Computed values

At the optB86b-vdW level, hexagonal SrP [P6̄m2, hexagonal] shows a mean atomic volume of 28 Å^3/atom. In the lab, SrP (P-62m) shows a volume of 28.14 Å³/atom (diffraction).

According to OFR2, ZrNb2WP4 [Pmm2] (on the lattice of TaNb2WP4) has a mean density of states in a window of roughly ±0.2 eV centred on E_F of 0.346 states/eV per atom.